Computed values

## CaIn (Pm-3m)
PBEsol results
mean carrier speed at the Fermi energy: 8.669 10⁵ m/s
Hill-averaged shear modulus GH: 22.98 GPa
polycrystalline Young's modulus (Hill): 57.45 GPa
C11: 51.35 GPa
C12: 31.74 GPa
C44: 40.17 GPa

## Cu3CdMg2O6 (R32, #155)
PBEsol results
ΔEf: -1.27 eV per atom

## ReW2 (Fmmm, #69)
r2SCAN results
atomic volume: 15.6 Å^3/atom

## ZrPbO2Se (P4/mmm, #123), at p = 12 GPa
PBE results
electron band mass: 0.13 m0

## BaS (P6_3/mmc, #194), uniaxial [1-100] strain of +1.6%
PBE+D3 results
atomic volume: 33.2 Å^3/atom
observed: unstrained BaS (Fm-3m): volume = 32.58 Å³/atom (diffraction)

## SrRh2P2 (I4/mmm)
MS2 results
DOS within ~0.2 eV of EF: 0.439 states/eV per atom

## Co8Ta3Ti (P-4m2, #115)
r2SCAN results
calculated bandgap: 0.00 eV

## YAgCs2Cl6 (Fm-3m, #225)
PBEsol results
atomic volume: 29.5 Å^3/atom

## V3Sr2KO10 (P4/mmm, #123)
PBE+U results
ΔEf: -2.67 eV per atom

## Fe2AsCl, freestanding sheet, uniaxially strained by +0.8% along a shortest lattice vector
PBE results
magnetization M: 1.17 μB/atom

## ZrHfPb2O6 (P4/mmm, #123)
LDA results
ΔEf: -2.96 eV per atom

## luzonite-type Al0.25Ga0.75As
GFN1-xTB (tight binding) results
remark: without LO-TO splitting
highest optical phonon frequency at Γ: 314 1/cm